First-principles data

triclinic Pb4GeS5 (space group P1) / HSE06 / net spin moment: 0.00 μB/atom
orthorhombic LiGeSbTe (space group Pmn2_1) / HSE06 / volume per atom: 29.4 A^3/atom
HfSnO4 (space group Pnc2) / HSE06 / volume per atom: 12.1 A^3/atom
tetragonal lanthanum actinium bismuth telluride LaAc2Bi3Te2 (space group I4/mmm) / r²SCAN / volume per atom: 36.5 A^3/atom
cubic Zr-Ru-Pt compound Zr2RuPt (space group Fm-3m) / r²SCAN / volume per atom: 18.0 A^3/atom
monoclinic Ti2N2IBr (space group P2_1/m) / r2SCAN+D4 / net spin moment: 0.00 μB/atom
orthorhombic Y-Cu-Ga compound YCu3Ga2 (space group Cmmm) / isotropic Eliashberg theory in PBEsol / Tc (isotropic Migdal–Eliashberg): 0.1 K
monoclinic Zn3HgGe2S8 (space group C2) / r²SCAN / heat of formation: -0.61 eV per atom
orthorhombic lead(II) iodide (space group Pnma) / r2SCAN+rVV10 / dn_avg/dP: 90.46 10⁻³ per GPa / highest photoelastic stress coefficient: 110.5 per TPa / maximum acousto-optic figure of merit M2 for longitudinal waves: 436.52 10⁻¹⁵ s³/kg / Brillouin figure (n⁷p²/ρv)_max: 2911.2 10⁻⁹ m² s/kg
hexagonal Ba-Pt compound BaPt (space group P6_3/mmc) / GGA-PBEsol / ωln: 7.5 meV / product λ⟨ω²⟩ of EPC constant and mean square phonon frequency: 10 meV²
monoclinic Na2Sr2Ti4VSi2O20P (space group C2) / r²SCAN / modulus of rigidity: 49.5 GPa / E: 128 GPa
orthorhombic bismuth selenobromide (space group Pnma) / r2SCAN, of the electrons alone, at long wavelengths / birefringence: 0.522 / index of refraction: 2.823
NaGaAl (space group P4/nmm) / r²SCAN / net spin moment: 0.00 μB/atom
calcite-type indium borate (space group R-3c) / HSE06 / calculated VBM–CBM gap: 4.70 eV [experiment: band gap = 5.4 eV (powder)]
KGa2AsSe2 (space group P-4m2) / an independent-particle absorption spectrum (r2SCAN+rVV10, shifted to HSE06's gap) / double refraction for 589 nm light: 0.001 / refractive index n (λ = 589 nm): 2.85 / calculated offset of the absorption edge above Eg: 0.12 eV
hexagonal Li-Rh-Sn compound LiRh2Sn (space group P6_3/mmc) / r²SCAN / heat of formation: -0.32 eV per atom